DFT results

## FePt2 [P-62m, hexagonal]
HSE results
electronic DOS in a window of about ±0.2 eV centered on the Fermi energy: 0.424 states/eV per atom
spin polarization ratio near the Fermi energy: -52.65 %
largest single-site spin moment (m_max): 3.644 μ_B

## Ge2Sb2SeTe4 [Cm, monoclinic], Sn_{Sb} defect (next to 2 Se and 4 Te), on 1 of 8 sublattice sites
SOGGA11 results
remark: doubtful: it includes the strain energy of another functional's geometry
substitution energy: -0.49 eV

## WMo2Ru3 [P-6m2], neutral Mo-on-W antisite, 54-atom cell, from the pure elements
r²SCAN+SOC results
remark: doubtful: it includes the strain energy of another functional's geometry
ΔEf: -0.08 eV

## tetragonal SrHfO3 [I4/mcm]
HSE results
computed bandgap energy: 5.65 eV
experimental value: SrHfO3 (cubic perovskite, Pm-3m): band gap 6.1 eV

## ZrCo6Ge6 [Immm, orthorhombic]
HSE results
electronic DOS in a window of about ±0.4 eV centered on the Fermi energy: 0.338 states/eV per atom

## Pd12Ag3Ge [P4/mmm, tetragonal], neutral Ge_{Ag} defect (site 2 of 2), 32-atom simulation cell
r²SCAN+SOC results
electronic DOS in a window of about ±0.4 eV centered on the Fermi energy: 0.748 states/eV per atom

## RbLi2BiCl6 (11-20) [R-3, rhombohedral], thickness t = 6.6 Å
HSE results
remark: doubtful: the cells may differ in a second way, such as a distortion that only some of them made, so their differences needn't come from the stated change
E_vac − E_CBM: 3.11 eV

## Ag2CuAsO4 [P1, triclinic], Cl_{O} defect (site 3 of 4), on 1 of 16 sublattice sites
rVV10 results
remark: doubtful
net spin magnetic moment per cell: 0.185 μ_B
largest single-site spin moment (m_max): 0.100 μ_B

## In3Sn [Pm-3m, cubic], neutral Va_{In} defect, supercell size: 32 atoms, chemical potential limit: In-rich
LDA results
remark: doubtful: it includes the strain energy of another functional's geometry
ΔEf: 0.52 eV

## TaNb2C3 (100) [P4/nmm, tetragonal], thickness t = 6.3 Å
r²SCAN+SOC results
electronic DOS in a window of about ±0.2 eV centered on the Fermi energy: 0.404 states/eV per atom

## NaLi2BiBr6 [R3, rhombohedral], neutral Bi_{i} defect, 40-atom simulation cell
GGA-PBEsol results
computed maximum gap around the Fermi energy: 1.819 eV
computed E_gap (HOMO-LUMO): 0.000 eV

## AgZn2GaSe4 [Pm], Sn substituting for Ga, 1 in 4
GGA-PBEsol results
remark: doubtful: the moment doesn't fit the electron count, so bands are partly filled on this k-mesh
computed maximum gap around the Fermi energy: 0.562 eV
computed E_gap (HOMO-LUMO): 0.000 eV

## Pt16GaCu15 [R-3m, rhombohedral]
GGA-PBEsol results
electronic DOS in a window of about ±0.4 eV centered on the Fermi energy: 0.509 states/eV per atom

## Ga2Se5 [C2/m, monoclinic]
rev-vdW-DF2 results
formation enthalpy: -0.38 eV/atom

## Cs3Ca3SeI8 [P1, triclinic], middle dopant pair
HSE results
computed maximum gap around the Fermi energy: 2.942 eV
computed E_gap (HOMO-LUMO): 2.942 eV

## Ga5AlN5As [P3, trigonal]
TASK results
50th-percentile optical transition energy: 7.671 eV

## ThPtAl (10-10) [P-62m, hexagonal], thickness t = 18.7 Å
r²SCAN results
electron work function: 2.94 eV

## MnSnSb2O8 [Cmmm, orthorhombic]
GGA-PBEsol results
remark: not the ground state
electronic DOS in a window of about ±0.4 eV centered on the Fermi energy: 0.182 states/eV per atom
spin polarization ratio near the Fermi energy: 64.84 %
largest single-site spin moment (m_max): 3.888 μ_B

## CaAu10Cu2 [P-1]
r²SCAN results
electronic DOS in a window of about ±0.4 eV centered on the Fermi energy: 0.264 states/eV per atom

## Sr2YTaO6 [P21/c, monoclinic]
HISS+SOC results
computed bandgap energy: 6.31 eV
experimental value: optical gap 4.7 eV (at room temperature, from the onset of optical absorption)

## VW2Si6 [C222], (001) surface, 19.3 Å film
r²SCAN+SOC results
electronic DOS in a window of about ±0.2 eV centered on the Fermi energy: 0.353 states/eV per atom

## LaY5Al4 [P4/mmm, tetragonal], neutral Va_{Y} defect (site 3 of 3), 40-atom simulation cell
r²SCAN results
mean outward NN displacement Δr around the defect: -0.470 Å
maximum atomic displacement in the host lattice: 0.474 Å

## KNbO3 [P4mm, tetragonal], Co_{Nb} defect, Co doping level: 16.7%
HSE results
net spin magnetic moment per cell: 2 μ_B
largest single-site spin moment (m_max): 1.209 μ_B

## CaCuSn [P-62m], (10-10) surface, 12.7 Å film
GGA-PBEsol results
electronic DOS in a window of about ±0.2 eV centered on the Fermi energy: 0.540 states/eV per atom

## FeCoB2 [Amm2, orthorhombic], Mn_{Fe} defect, on 1 of 6 sublattice sites
r²SCAN results
electronic DOS in a window of about ±0.4 eV centered on the Fermi energy: 0.536 states/eV per atom
spin polarization ratio near the Fermi energy: -21.33 %
net spin magnetic moment per cell: 8.883 μ_B
largest single-site spin moment (m_max): 2.478 μ_B

## Pt5Al [P-62m, hexagonal], neutral Va_{Al} defect, 36-atom simulation cell
GGA-PBEsol results
electronic DOS in a window of about ±0.4 eV centered on the Fermi energy: 1.077 states/eV per atom

## Na2TlFeO4 [P2/m]
PBEsol+U results
computed maximum gap around the Fermi energy: 1.268 eV
computed E_gap (HOMO-LUMO): 1.268 eV

## BSe [Fmm2, orthorhombic], sheet, 3-layer slab
v2-sregTM results
remark: doubtful
CBM effective mass: 0.32 m0

## Li2TeS3 [P21/c, monoclinic]
MACE-MPA-0 (machine-learned potential) results
volume: 21.2 Å³/atom

## Mg4NiCu2 [R-3m]
GGA-PBEsol results
elastic stiffness coefficient c33: 98.46 GPa
elastic stiffness coefficient c44: 30.63 GPa
Poisson's ratio (Hill): 0.318
longitudinal sound velocity vl (polycrystalline): 5.001 km/s
aggregate shear-wave velocity VS: 2.583 km/s
Debye temperature from elastic constants: 338.9 K

## Pd4Cu5 (110) [I4/mmm, tetragonal], thickness t = 5.7 Å
HSE results
remark: doubtful: it includes the strain energy of another functional's geometry
specific surface energy: 1.35 J m-2

## InGa3Te3Se [P3m1, trigonal], Bi_{Se} defect, on 1 of 4 sublattice sites
HSE06+D3(BJ) results
computed maximum gap around the Fermi energy: 0.674 eV
computed E_gap (HOMO-LUMO): 0.000 eV